crystal	symmetry	system	functional	remark	result	experiment
laurite (RuS<sub>2</sub>)	-	at p = 6 GPa	PET-OMAD-S (machine-learned potential)	-	longitudinal speed of sound in a polycrystal 7.644 km/s; transverse speed of sound in a polycrystal 4.433 km/s; elastic Debye temperature 607.5 K	-
monoclinic InGaAl4N6	Cm	-	vdW-DF-cx	-	computed band gap 2.50 eV	-
Pd-In compound Pd<sub>3</sub>In	No. 59	-	r2SCAN-L	-	energy of formation -0.46 eV per atom	Pd3In (I4/mmm): formation enthalpy -212.6 kJ/mol (powder, 320 K, liquid-tin solution calorimetry)
MgSbSeSI	No. 12	-	AK13	-	mean electronic relative permittivity 6.506; long-wavelength refractive index (mean over directions) 2.551	-
BaSiN<sub>2</sub>	No. 122	biaxial ε<sub>∥</sub> = +0.8%, (110) plane	RS-DDH	-	computed band gap 3.49 eV	unstrained BaSiN2 (Cmce): optical gap 4.1 eV (roughly, at an unstated temperature)
ZrSiO<sub>4</sub>	No. 30	using the TiSiO<sub>4</sub> cell parameters	HISS+SOC	-	computed band gap 6.81 eV	unstrained ZrSiO4 (amorphous): band gap 6.0 eV
Mg2HgZnSe4	R3m	-	PET-MAD-S 1.6 (machine-learned potential)	-	shear modulus (Hill average) 17.52 GPa; Young's modulus (Hill average) 46.99 GPa; elastic constant C11 76.25 GPa; elastic constant C12 35.81 GPa; elastic constant C13 34.09 GPa; elastic constant C33 83.58 GPa	-
NaO (sodium oxide)	No. 194	-	DFT-r2SCAN	-	lattice constant a 3.680 Å; lattice constant c 8.321 Å; density 2.654 g/cm³; mean distance to the nearest neighbour 1.963 Å; shortest distance from O to its first shell of neighbours 1.548 Å; longest distance from O to its first shell of neighbours 1.548 Å	NaO (hexagonal, P-62m): density 2.55 g/cm³
Fe2Sb2O7	C2/m	-	DFT-r2SCAN	not the ground state	net moment 0.74 μB per atom	-
PbSe2	I4/mcm	-0.75% biaxial strain in the (001) plane	PET-MAD-S 1.6 (machine-learned potential)	without LO-TO splitting	top optical phonon 251 cm⁻¹	-
HfVI6	P-31m	-	DFT (LDA)	not the ground state	net moment 0.35 μB per atom	-
Hg<sub>2</sub>CdZnSeTe<sub>3</sub>	No. 25	-	DFT-HSE06	-	volume 32.0 Å³ per atom	-